PBEsol predicts that Ti3HfO8 in Immm (remark: doubtful) has a lowest optical phonon frequency at Γ (imaginary shown as negative) of -76.16 cm-1.

PW91 gives TiZrSi2 in Pmn21 (remark: doubtful: it includes the strain energy of another functional's geometry) a formation enthalpy of -0.82 eV per atom.

r2SCAN gives Y2O3 in P21/m an a of 9.101 Å, a lattice parameter b of 3.384 Å, a c of 9.282 Å, a D_calc of 5.471 g/cc, a ⟨d_NN⟩ of 2.254 Å and a conventional unit-cell parameter β of 106.5 deg. When Y2O3 (cubic, Ia-3) is measured, the density is 5.033 g/cm³.

rSCAN predicts that Heusler SnRh2Mn has a total magnetic moment per atom of 1.25 μ_B/atom. When it is measured, the saturation moment per atom is 0.775 μB (L2_1).

rev-vdW-DF2 predicts that Ga3AlN3Sb in P3m1 (+1% biaxial strain in the (0001) plane) has an energy difference ΔE with respect to the unstrained lattice of 2.706 meV per atom and an average in-plane stress (tensile positive) of 2.861 GPa.

LDA predicts that simple cubic Sb has a volume of 28.1 Å3/atom. When it is measured, the volume is 31.55 Å³/atom (diffraction).

revPBE gives Cr2HfZrN4 in P2/m a density of states within about 0.2 eV of the Fermi energy of 0.234 states/eV per atom, a spin polarization near E_F of -69.51 % and a maximum local spin moment of 2.272 μB.

PBEsol predicts that SiGe7 in P3m1 (-4.5% uniaxial strain along [0001], other dimensions held) has a lowest optical phonon frequency at Γ (imaginary shown as negative) of 42.07 cm-1.